Calculated properties

According to B3LYP, triclinic CuWO4 (space group P-1, #2) has an isotropic shear modulus of 46.1 GPa, an isotropic Young's modulus of 116 GPa, an isotropic Poisson's ratio of 0.262, an elastic constant C11 of 158 GPa, an elastic constant C12 of 89.1 GPa and an elastic constant C13 of 86.6 GPa.
According to HSEsol, NaNO2 (space group Imm2, #44) has an isotropic shear modulus of 13.0 GPa, an isotropic Young's modulus of 33.8 GPa, an isotropic Poisson's ratio of 0.301, an elastic constant C11 of 34.3 GPa, an elastic constant C12 of 21.1 GPa and an elastic constant C13 of 11.6 GPa.
At the rev-vdW-DF2 level, barringerite (Fe2P) shows an isotropic shear modulus of 87.6 GPa, an isotropic Young's modulus of 232 GPa, an isotropic Poisson's ratio of 0.323, an elastic constant C11 of 325 GPa, an elastic constant C12 of 134 GPa and an elastic constant C13 of 187 GPa.
At the B3LYP level, Ge shows an isotropic shear modulus of 52.6 GPa, an isotropic Young's modulus of 123 GPa, an isotropic Poisson's ratio of 0.166, an elastic constant C11 of 114 GPa, an elastic constant C12 of 34.6 GPa and an elastic constant C13 of 34.6 GPa. Measurements on it find a shear modulus of 54.6 GPa, a Young's modulus of 129 GPa, a Poisson's ratio of 0.28, a C11 of 126 GPa (diamond, 300 K) and a C12 of 48 GPa (cubic, single crystal, 298 K).
At the optB88-vdW level, zinc-blende CuCl (space group F-43m) shows an isotropic shear modulus of 7.77 GPa, an isotropic Young's modulus of 22.2 GPa, an isotropic Poisson's ratio of 0.429, an elastic constant C11 of 58.3 GPa, an elastic constant C12 of 49.1 GPa and an elastic constant C13 of 49.1 GPa. Measurements on it find a shear modulus of 8.9 GPa, a Young's modulus of 24.8 GPa, a Poisson's ratio of 0.396 (zincblende, Hill average from single-crystal stiffnesses, ultrasonic pulse), a C11 of 45.5 GPa (cubic) and a C12 of 36.2 GPa (sphalerite, 300 K).
At the revPBE level, Be4B (space group P4/nmm, #129) shows an isotropic shear modulus of 146 GPa, an isotropic Young's modulus of 321 GPa, an isotropic Poisson's ratio of 0.101, an elastic constant C11 of 359 GPa, an elastic constant C12 of -11.6 GPa and an elastic constant C13 of 53.5 GPa. In experiments on it, the shear modulus is 135 GPa (ceramic, contains BeO and BeB2 impurities, some porosity) and the Poisson's ratio is 0.094 (ceramic, 1.5% voids).
According to r2SCAN+rVV10, rock-salt NaCl (space group Fm-3m) has an isotropic shear modulus of 18.1 GPa, an isotropic Young's modulus of 45.1 GPa, an isotropic Poisson's ratio of 0.245, an elastic constant C11 of 65.6 GPa, an elastic constant C12 of 11.4 GPa and an elastic constant C13 of 11.4 GPa. In the lab, it shows a shear modulus of 14.7 GPa (295 K, Voigt-Reuss-Hill average of measured elastic constants), a Young's modulus of 40 GPa (polycrystal, hot forged), a Poisson's ratio of 0.25 (cubic, polycrystal, 293 K), a C11 of 49.11 GPa (halite, single crystal, 298 K) and a C12 of 12.4 GPa (single crystal, 298 K, adiabatic).
According to revTPSS, B1 ZrC has an isotropic shear modulus of 169 GPa, an isotropic Young's modulus of 408 GPa, an isotropic Poisson's ratio of 0.203, an elastic constant C11 of 492 GPa, an elastic constant C12 of 97.4 GPa and an elastic constant C13 of 97.4 GPa. As measured, it has a shear modulus of 164.5 GPa, a Young's modulus of 380 GPa (face-centred cubic, 293 K), a Poisson's ratio of 0.19 (298 K), a C11 of 470 GPa (rock salt (B1)) and a C12 of 98.7 GPa (rock salt, single crystal).
At the BLYP level, tetragonal ZnF2 shows an isotropic shear modulus of 33.0 GPa, an isotropic Young's modulus of 88.3 GPa, an isotropic Poisson's ratio of 0.337, an elastic constant C11 of 106 GPa, an elastic constant C12 of 72.5 GPa and an elastic constant C13 of 76.9 GPa. Measurements on it find a shear modulus of 39.4 GPa, a Poisson's ratio of 0.341 (rutile, 298 K, Hill average of single-crystal constants, ultrasonic pulse), a C11 of 125.5 GPa, a C12 of 91.8 GPa and a C13 of 83 GPa.
According to revPBE, dolomite CaMg(CO3)2 (space group R-3, #148) has an isotropic shear modulus of 40.4 GPa, an isotropic Young's modulus of 103 GPa, an isotropic Poisson's ratio of 0.281, an elastic constant C11 of 172 GPa, an elastic constant C12 of 57.5 GPa and an elastic constant C13 of 45.2 GPa. In experiments on it, the shear modulus is 45 GPa (dolomite, isotropic polycrystal average), the Young's modulus is 116.6 GPa (dolomite), the Poisson's ratio is 0.3 (dolomite), the C11 is 205 GPa (ultrasonic), the C12 is 68.5 GPa (Brillouin scattering) and the C13 is 57.4 GPa (ultrasonic).
At the optB86b-vdW level, bertrandite (Be4Si2O7(OH)2) shows an isotropic shear modulus of 75.0 GPa, an isotropic Young's modulus of 167 GPa, an isotropic Poisson's ratio of 0.112, an elastic constant C11 of 205 GPa, an elastic constant C12 of 8.0 GPa and an elastic constant C13 of 22.8 GPa.
According to r2SCAN+rVV10, rhombohedral B4C (space group R-3m) has an isotropic shear modulus of 188 GPa, an isotropic Young's modulus of 445 GPa, an isotropic Poisson's ratio of 0.186, an elastic constant C11 of 524 GPa, an elastic constant C12 of 116 GPa and an elastic constant C13 of 73.7 GPa. In the lab, B4C (R-3m) shows a shear modulus of 190 GPa (300 K), a Young's modulus of 457 GPa (polycrystal, 295 K, ultrasonic pulse-echo overlap) and a Poisson's ratio of 0.17 (ceramic, hot pressed).